Computed values

1. Y2C3N6 [C2/m, #12]: r2SCAN meta-GGA E_f -0.97 eV per atom
2. Zr2MoGe2 (zirconium molybdenum germanide) [P4/mbm, #127]: DFT (PBEsol) E_f -0.75 eV per atom
3. intermetallic V3Mo2Sn [Cmmm, #65]: SCAN (remark: doubtful: it includes the strain energy of another functional's geometry) E_f -0.10 eV per atom
4. TiSnPtS6 [Cm]: r2SCAN+rVV10 E_f -0.87 eV per atom
5. Cd2OSe [I-42d, #122]: revTPSS (remark: doubtful: it includes the strain energy of another functional's geometry) E_f -0.71 eV per atom
6. Cr8B3C [C2]: DFT (PBEsol) E_f -0.33 eV per atom
7. alpha-TiCu4: MACE-MPA-0 (machine-learned potential) E_f -0.06 eV per atom; vs experiment: TiCu4 (Pnma): formation enthalpy = -27.65 kJ/mol (calorimetry)
8. Nb2VSi2 [P4/mbm]: rev-vdW-DF2 (remark: doubtful: it includes the strain energy of another functional's geometry) E_f -0.58 eV per atom
9. Bi5As3Se12 [Pm, #6]: r2SCAN meta-GGA (remark: doubtful: it relaxed to a cell whose proportions differ from the given one's by over 8%) E_f -0.27 eV per atom
10. Zr4IrPtNi2Ge8 [Cm, #8]: MACE-MPA-0 (machine-learned potential) E_f -0.45 eV per atom
11. Fe2NiAs (iron nickel arsenide) [I-4, #82]: HSE06 hybrid DFT (remark: doubtful: it includes the strain energy of another functional's geometry) E_f -0.02 eV per atom
12. Sr2Sn3O8 [C2/m]: r2SCAN meta-GGA E_f -2.32 eV per atom
13. Sn2Te3 (tin telluride) [R-3m, #166], free-standing 2D crystal, 1L: r2SCAN+rVV10+SOC E_f -0.17 eV per atom
14. W2Mo3S4Se6 [Cm, #8]: r2SCAN+D3(BJ)-ATM (remark: doubtful: it includes the strain energy of another functional's geometry) E_f -0.84 eV per atom
15. YCuBC [P4/nmm, #129]: r2SCAN meta-GGA E_f -0.48 eV per atom
16. In4GaP4Sb [Imm2]: r2SCAN meta-GGA E_f -0.32 eV per atom
17. Bi2P2TeS [Pmn21, #31]: BEEF-vdW (remark: doubtful: it includes the strain energy of another functional's geometry) E_f 0.03 eV per atom
18. La4CuPdSn8 [Cm]: vdW-DF2 (remark: doubtful: it includes the strain energy of another functional's geometry) E_f -0.42 eV per atom
19. intermetallic CrWMn2Rh12 [I4/mmm, #139]: r2SCAN meta-GGA E_f -0.23 eV per atom
20. Tl3In2I5 (thallium indium iodide) [C2/m, #12]: HSE06 hybrid DFT E_f -0.71 eV per atom
21. Sr12SiGe3O4 [Pm, #6]: r2SCAN meta-GGA E_f -1.58 eV per atom
22. intermetallic NiSn4 [P4/nbm, #125]: r2SCAN meta-GGA (remark: doubtful: it relaxed to a cell whose proportions differ from the given one's by over 8%) E_f -0.01 eV per atom
23. intermetallic W3Mo2Ni [Amm2, #38]: DFT (PBEsol) E_f 0.13 eV per atom
24. intermetallic Sc5Bi [Cmmm, #65]: MACE-MPA-0 (machine-learned potential) E_f -0.23 eV per atom